* FeB-type HfSi in Pnma, No. 62: GGA-PBE density of electronic states g(E) within roughly 0.4 eV on either side of the Fermi level 0.265 states/eV per atom
* ordered Si₁.₅Ge₀.₅C in Imm2, No. 44: MACE-MPA-0 (machine-learned potential) E_form 0.13 eV/atom
* CdPtInPb in F4̄3m, No. 216: GGA-PBE average volume per atom 23.1 Å^3/atom
* CoNiSi4 in P4/mmm: LDA average volume per atom 12.3 Å^3/atom
* rock-salt CsBr in Fm3̄m, No. 225: r²SCAN average volume per atom 49.0 Å^3/atom
* ordered W₀.₅Mo₀.₅S₂ in P6̄m2, No. 187, uniaxial strain ∥ [0001]: +0.5%: GW (G0W0@LDA) calculated band-gap energy 1.39 eV [observed: unstrained W0.5Mo0.5S2 (alloy, P63/mmc): band gap = 1.4 eV (photoluminescence at ambient conditions)]
* Sr₃HfTi₂O₉ in P4/mmm, No. 123, uniaxial strain ∥ [001]: +2.4%: GGA-PBE me* 0.62 m0
* kesterite Cu₂ZnSnSe₄ in I4̄, No. 82, (100) plane strained biaxially by +2%: GGA-PBEsol average volume per atom 23.0 Å^3/atom [observed: unstrained Cu2ZnSnSe4 (I-42m): volume = 22.93 Å³/atom (diffraction)]
* AlB2-type ThAl₂: MACE-MPA-0 (machine-learned potential) average volume per atom 23.3 Å^3/atom [observed: volume = 23.13 Å³/atom (diffraction)]
* GaAl₄BN₆ in Cm, No. 8: PET-OMat-S (machine-learned potential) (remark: without LO-TO splitting) highest-frequency Γ mode without LO–TO splitting 899 cm⁻¹
* TaWMoRu in F4̄3m, No. 216: MACE-MPA-0 (machine-learned potential) polycrystalline P-wave velocity 5.348 km s⁻¹, vt (polycrystal) 2.538 km s⁻¹, ΘD (elastic) 338.1 K
* Mg₄Zn₃O₇ in Imm2, No. 44, (010) plane strained biaxially by +2%: rigid-ion Morse (force field) energy difference ΔE with respect to the unstrained lattice 7.081 meV/atom, average in-plane stress (σxx + σyy)/2 (tensile > 0) 5.765 GPa